{"compound": "Ta₂NbSbO₁₀", "space_group": "Cm", "system": "point defect N_{O} (site 2 of 8), 10% N substitution", "method": "PBE0", "calculated largest gap near EF [eV]": 2.967, "calculated E_gap (HOMO-LUMO) [eV]": 2.967, "M_tot per cell [μ_B]": 1, "largest on-site spin moment [μ_B]": 0.579}
{"compound": "Au₂BrI", "system": "point defect S_{I} in a sheet, on 1 of 9 sublattice sites", "method": "vdW-DF-cx", "remark": "doubtful: the moment doesn't fit the electron count, so bands are partly filled on this k-mesh", "calculated largest gap near EF [eV]": 1.548, "calculated E_gap (HOMO-LUMO) [eV]": 0.000}
{"compound": "Cd2InAl3O8", "space_group": "Cm", "method": "LDA", "calculated largest gap near EF [eV]": 1.277, "calculated E_gap (HOMO-LUMO) [eV]": 1.277}
{"compound": "Zr₃GeO₈", "space_group": "Fmm2", "system": "point defect Br_{O} (4-fold site), on 1 of 16 sublattice sites", "method": "HSE", "calculated largest gap near EF [eV]": 3.278, "calculated E_gap (HOMO-LUMO) [eV]": 1.469, "M_tot per cell [μ_B]": 1, "largest on-site spin moment [μ_B]": 0.318}
{"compound": "orthorhombic SiS₂", "system": "point defect Rh_{Si}, 25% Rh substitution", "method": "DD-PBE0", "remark": "doubtful", "calculated largest gap near EF [eV]": 1.957}
{"compound": "BaGa₂Se₄", "space_group": "Cccm", "system": "point defect P_{Se} (site 1 of 2), on 1 of 16 sublattice sites", "method": "HSE", "calculated largest gap near EF [eV]": 1.081, "calculated E_gap (HOMO-LUMO) [eV]": 1.013, "M_tot per cell [μ_B]": 1, "largest on-site spin moment [μ_B]": 0.341}
{"compound": "In₂PAs", "space_group": "P3m1", "system": "neutral point defect v_{As}, 36-site supercell", "method": "HSE03", "calculated largest gap near EF [eV]": 0.635, "M_tot per cell [μ_B]": 1, "largest on-site spin moment [μ_B]": 0.043}
{"compound": "Na2BaSiSe4", "space_group": "I-42m", "system": "neutral Se-on-Na antisite, 32-atom cell", "method": "HSE", "calculated largest gap near EF [eV]": 1.149, "calculated E_gap (HOMO-LUMO) [eV]": 0.000, "M_tot per cell [μ_B]": 1, "largest on-site spin moment [μ_B]": 0.552}
{"compound": "Tl₂MnSnCl₆", "space_group": "R3̄", "method": "DD-r2SCANH", "remark": "not the ground state", "calculated largest gap near EF [eV]": 3.837, "calculated E_gap (HOMO-LUMO) [eV]": 3.837, "largest on-site spin moment [μ_B]": 4.574}
{"compound": "SnGe₂Si₅", "space_group": "Pmm2", "system": "point defect As_{Ge} (site 2 of 2), on 1 of 8 sublattice sites", "method": "MS-PBEl", "calculated largest gap near EF [eV]": 0.461, "calculated E_gap (HOMO-LUMO) [eV]": 0.000}
{"compound": "Ge₃Si₅", "space_group": "I4̄2m", "system": "point defect Ga_{Ge} (site 1 of 2), on 1 of 12 sublattice sites", "method": "r²SCAN", "calculated largest gap near EF [eV]": 0.556, "calculated E_gap (HOMO-LUMO) [eV]": 0.000}
{"compound": "Sr₂SnO₄", "space_group": "Cmce", "system": "point defect Ti_{Sn}, on 1 of 4 sublattice sites", "experiment": "undoped Sr2SnO4 (Cmce): optical gap 4.6 eV (roughly, at an unstated temperature, by optical absorption)", "method": "HISS", "calculated largest gap near EF [eV]": 5.977, "calculated E_gap (HOMO-LUMO) [eV]": 5.977}